DFT results

Within r2SCAN, cubic germanium monosulfide (space group Fm3̄m) (under 2.5 GPa) is found to have an a-axis length of 5.328 Å, a ρ of 4.597 g/cm³, a mean NN distance of 2.664 Å, a minimum first-shell distance around S of 2.664 Å, a longest S bond length in the first coordination shell of 2.664 Å and a volumetric strain of -3.330 %. When GeS (amorphous) at ambient pressure is measured, the density is 3.31 g/cm³ (red-brown form, specific gravity).
SrPbBr₄ (space group P4/nmm) (under 4 GPa) was studied in r2SCAN+D3(BJ), where its a-axis length equals 5.464 Å, its c lattice constant equals 11.13 Å, its ρ equals 6.139 g/cm³, its mean NN distance equals 2.959 Å, its minimum first-shell distance around Pb equals 2.836 Å and its longest Pb bond length in the first coordination shell equals 2.916 Å.
Sm₂Co₅B₂C₂ (space group Pbam) was studied in PBE, where its a-axis length equals 8.557 Å, its b-axis lattice constant equals 9.418 Å and its c lattice constant equals 3.043 Å.
Within rev-vdW-DF2, Si₂SeCTe₅ (space group P3m1) (under 4 GPa) (remark: doubtful: the cell's symmetry or starting geometry may have kept it from a lower structure) is found to have an a-axis length of 3.787 Å, a c lattice constant of 16.07 Å, a ρ of 6.529 g/cm³, a mean NN distance of 2.698 Å, a minimum first-shell distance around Te of 2.422 Å and a longest Te bond length in the first coordination shell of 3.275 Å.
Within PBE+D3(BJ), Hf2ZrS6 (space group R-3) (+1% biaxial strain in the (0001) plane) is found to have an a-axis length of 6.315 Å, a c lattice constant of 17.16 Å, a ρ of 5.385 g/cm³, a mean NN distance of 2.545 Å, a minimum first-shell distance around Zr of 2.565 Å and a longest Zr bond length in the first coordination shell of 2.565 Å.
silver copper sulfide (space group P4/nmm) was studied in PBEsol, where its a-axis length equals 3.919 Å, its c lattice constant equals 6.006 Å, its ρ equals 7.324 g/cm³, its mean NN distance equals 2.472 Å, its minimum first-shell distance around Ag equals 2.555 Å and its longest Ag bond length in the first coordination shell equals 2.831 Å. In the lab, AgCuS (stromeyerite, Cmcm) shows a density of 6.26 g/cm³.
Within PBEsol, InYbAl2O6 (space group P-3m1) (at 10 GPa) is found to have an a-axis length of 3.260 Å, a c lattice constant of 11.49 Å, a ρ of 6.876 g/cm³, a mean NN distance of 1.900 Å and an average of the 6 shortest interatomic distances from the In site of 2.154 Å.
wurtzite zinc telluride (space group P6₃mc) was studied in PBE, where its a-axis length equals 4.360 Å, its c lattice constant equals 7.174 Å, its ρ equals 5.426 g/cm³, its mean NN distance equals 2.675 Å, its minimum first-shell distance around Zn equals 2.675 Å and its longest Zn bond length in the first coordination shell equals 2.682 Å. Experimentally, it has a = 4.31, c = 7.09 Å (hexagonal high-temperature form, high-temperature form, above 430 C). Experimentally, ZnTe (F-43m) has a density of 5.7 g/cm³ (300 K).
Within PBE, gadolinium orthogallate (space group C2/m) is found to have an a-axis length of 11.57 Å, a b-axis lattice constant of 3.346 Å, a c lattice constant of 7.118 Å, a ρ of 6.838 g/cm³, a mean NN distance of 2.037 Å and a β angle of the conventional unit cell of 104.3 deg.
Within PBEsol, a 2D sheet of Ta₂PdSe₆ (-1.6% in-plane uniaxial strain perpendicular to the shortest lattice vector) is found to have an a-axis length of 3.354 Å, a b-axis lattice constant of 18.45 Å, a mean NN distance of 2.513 Å, an out-of-plane distance between the outermost atoms of 3.948 Å, a minimum first-shell distance around Pd of 2.438 Å and a longest Pd bond length in the first coordination shell of 2.445 Å.
Within PBE, TiTaRu₂ (space group Fm3̄m) (under 12 GPa) is found to have an a-axis length of 6.160 Å, a ρ of 12.25 g/cm³, a mean NN distance of 2.667 Å, a minimum first-shell distance around Ti of 2.667 Å, a longest Ti bond length in the first coordination shell of 2.667 Å and a volumetric strain of -4.543 %.
BaCaTi2O6 (space group Amm2) was studied in r2SCAN, where its a-axis length equals 7.819 Å, its b-axis lattice constant equals 5.578 Å, its c lattice constant equals 5.617 Å, its ρ equals 5.004 g/cm³ and its mean NN distance equals 2.039 Å.
Within r2SCAN, CsHgBr₃ (space group Pm3̄m) is found to have an a-axis length of 5.610 Å, a ρ of 5.390 g/cm³ and a mean NN distance of 3.038 Å. In experiments on it, a = 5.77 Å (perovskite).
FeBN₂ (space group P6̄m2) was studied in rVV10, where its a-axis length equals 2.827 Å, its ρ equals 3.498 g/cm³ and its mean NN distance equals 1.632 Å.
ErNi2B2 (space group C2/c) was studied in PBE, where its a-axis length equals 8.362 Å, its b-axis lattice constant equals 5.197 Å, its c lattice constant equals 6.861 Å and its β angle of the conventional unit cell equals 126.9 deg.
Within PBEsol, ordered InP₀.₅As₀.₅ (space group P4̄m2) is found to have an a-axis length of 4.226 Å, a c lattice constant of 5.963 Å, a ρ of 5.233 g/cm³, a mean NN distance of 2.572 Å, a minimum first-shell distance around As of 2.614 Å and a longest As bond length in the first coordination shell of 2.614 Å.
Within r2SCAN, ordered Sc₀.₅In₀.₅N (space group R3̄m) is found to have an a-axis length of 3.253 Å, a c lattice constant of 31.61 Å, a ρ of 6.460 g/cm³ and a mean NN distance of 2.282 Å.
alpha-tungsten(VI) oxide (space group P4/ncc) was studied in PBEsol, where its a-axis length equals 5.272 Å, its c lattice constant equals 7.832 Å, its ρ equals 7.074 g/cm³, its mean NN distance equals 1.837 Å, its minimum first-shell distance around O equals 1.772 Å and its longest O bond length in the first coordination shell equals 1.902 Å. In the lab, WO3 (P4/ncc) shows a = 5.288, c = 7.863 Å (diffraction). In the lab, WO3 (P21/c) shows a density of 7.16 g/cm³ (crystalline, approximate).
Within PBEsol, orthorhombic PtSi (space group Pnma) (+3% uniaxial strain along [001]) is found to have an a-axis length of 5.549 Å, a b-axis lattice constant of 3.562 Å, a c lattice constant of 6.106 Å, a ρ of 12.28 g/cm³, a mean NN distance of 2.429 Å and a minimum first-shell distance around Pt of 2.429 Å. Experiment gives PtSi (oP8, Pnma) a = 5.93 Å (on the paper's own axes). Experiment gives unstrained PtSi (Pnma) a density of 12.4 g/cm³ (300 K).
Within PBE, cadmium telluride is found to have an a-axis length of 6.619 Å, a ρ of 5.497 g/cm³ and a mean NN distance of 2.866 Å. In the lab, it shows a = 6.481 Å (zincblende, 298 K) and a density of 5.87 g/cm³ (cubic, 300 K).
MnFeCoNi5 (space group Pmm2) (-0.5% biaxial strain in the (001) plane) was studied in PBEsol, where its a-axis length equals 3.461 Å, its b-axis lattice constant equals 3.513 Å, its c lattice constant equals 7.012 Å, its ρ equals 9.024 g/cm³, its mean NN distance equals 2.447 Å and its minimum first-shell distance around Mn equals 2.466 Å.
GaB₅N₄P₂ (space group P3m1) was studied in PBE+D3(BJ), where its a-axis length equals 2.861 Å, its c lattice constant equals 19.64 Å, its ρ equals 2.883 g/cm³ and its mean NN distance equals 1.691 Å.
InGa2P3 (space group Cmc21) (+2% uniaxial strain along [100]) was studied in PBE, where its a-axis length equals 4.057 Å, its b-axis lattice constant equals 20.63 Å, its c lattice constant equals 6.546 Å, its ρ equals 4.210 g/cm³, its mean NN distance equals 2.415 Å and its minimum first-shell distance around Ga equals 2.377 Å.
PbCdTe₂ (space group P3m1) (under 2 GPa) was studied in LDA, where its a-axis length equals 4.397 Å, its c lattice constant equals 8.515 Å, its ρ equals 6.694 g/cm³, its mean NN distance equals 2.791 Å, its minimum first-shell distance around Te equals 2.708 Å and its longest Te bond length in the first coordination shell equals 2.981 Å.
Within PBEsol, potassium hexachloromolybdate(IV) (space group Fm3̄m) (biaxially strained by +1.5% in the (111) plane) is found to have an a-axis length of 9.754 Å, a ρ of 2.770 g/cm³, a mean NN distance of 2.599 Å, a minimum first-shell distance around Mo of 2.366 Å, a longest Mo bond length in the first coordination shell of 2.366 Å and an ε_zz (z normal to the (111) plane) of -0.962 %. When unstrained K2MoCl6 (Fm-3m) is measured, a = 9.85 Å (powder).
WMo₂ (space group Fmmm) (+1.5% strain applied along the [001] axis) was studied in PBEsol, where its a-axis length equals 3.126 Å, its b-axis lattice constant equals 4.415 Å, its c lattice constant equals 13.50 Å, its ρ equals 13.40 g/cm³, its mean NN distance equals 2.705 Å and its minimum first-shell distance around Mo equals 2.705 Å.
AgNi₂BiO₄ (space group C2/m) was studied in PBE+U, where its a-axis length equals 10.10 Å, its b-axis lattice constant equals 10.11 Å, its c lattice constant equals 4.897 Å and its β angle of the conventional unit cell equals 98.60 deg.
ordered In₀.₇₅Al₀.₂₅P₀.₅As₀.₅ (space group Cm) (biaxially strained by +3% in the (100) plane) was studied in PBEsol, where its a-axis length equals 13.53 Å, its b-axis lattice constant equals 4.271 Å, its c lattice constant equals 7.413 Å, its ρ equals 4.601 g/cm³, its mean NN distance equals 2.518 Å and its minimum first-shell distance around In equals 2.562 Å.
LiCaAlP₂ (space group Pmmm) (biaxially strained by -0.75% in the (001) plane) was studied in PBE, where its a-axis length equals 3.787 Å, its b-axis lattice constant equals 4.973 Å, its c lattice constant equals 6.387 Å, its ρ equals 1.876 g/cm³, its mean NN distance equals 2.567 Å and its minimum first-shell distance around Al equals 2.453 Å.
Within PBE, BaFeRhSi9 (space group C2/c) is found to have an a-axis length of 6.257 Å, a b-axis lattice constant of 20.92 Å, a c lattice constant of 6.203 Å and a β angle of the conventional unit cell of 90.90 deg.
In₂NP (space group R3m) (biaxially strained by +1% in the (0001) plane) was studied in PBE, where its a-axis length equals 3.919 Å, its c lattice constant equals 38.34 Å, its ρ equals 5.364 g/cm³, its mean NN distance equals 2.321 Å, its minimum first-shell distance around N equals 2.185 Å and its longest N bond length in the first coordination shell equals 2.338 Å.
V2O5 (space group I4/mmm) (at 1.5 GPa) was studied in PBE, where its a-axis length equals 4.982 Å, its c lattice constant equals 8.763 Å, its ρ equals 2.777 g/cm³ and its mean NN distance equals 1.789 Å. Measurements on V2O5 (orthorhombic, Pmmn) at ambient pressure find a density of 3.35 g/cm³.